Calculated properties

## hafnium nitride chloride (space group No. 166)
HISS+SOC results
calculated minimum vertical band gap: 4.128 eV
experimental value: smallest direct gap 4.0 eV (powder, optical spectroscopy)

## Pt2 S2 Se4 Ti1 (space group No. 156)
rVV10 results
remark: without LO-TO splitting
highest Γ-point phonon frequency: 303 cm-1

## MgAg2SiS4 (space group P-42m)
DFT (PBEsol) results
mh* (harmonic average over directions): 1.144 mₑ
Voigt–Reuss–Hill shear modulus: 18.57 GPa
Hill Young's modulus EH: 51.02 GPa
elastic constant C11: 83.98 GPa
elastic constant C12: 60.37 GPa

## C4 Fe1 La2 Mo3 (space group No. 21)
DFT (LDA) results
near-Fermi-level density of states (DOS, window half-width ≈ 0.4 eV): 0.670 states/eV per atom